Calculations on cubic antiperovskite ClNa₃O with MACE-MPA-0+D3(BJ) (machine-learned potential) yield a V/N of 18.2 Å³/atom. When it is measured, the volume is 18.18 Å³/atom (diffraction).
With DFT (PBE), we obtain for H₂SeSi [P4/mmm] a density of electronic states g(E) within roughly 0.2 eV on either side of the Fermi level of 0.338 states/eV per atom and an average electron speed at the Fermi level of 6.481 10⁵ m/s.
Calculations on MgZn3O4 [Amm2] (-3% uniaxial strain along [010]) with HSE06@PBE yield a calculated Eg of 2.95 eV. When MgZn3O4 (alloy, P63mc) is measured, the band gap is 3.83 eV (film, optical absorption).
With HSE06@PBE, we obtain for FNa₂Te₂Y [Cmmm] a calculated minimum direct band gap of 2.104 eV.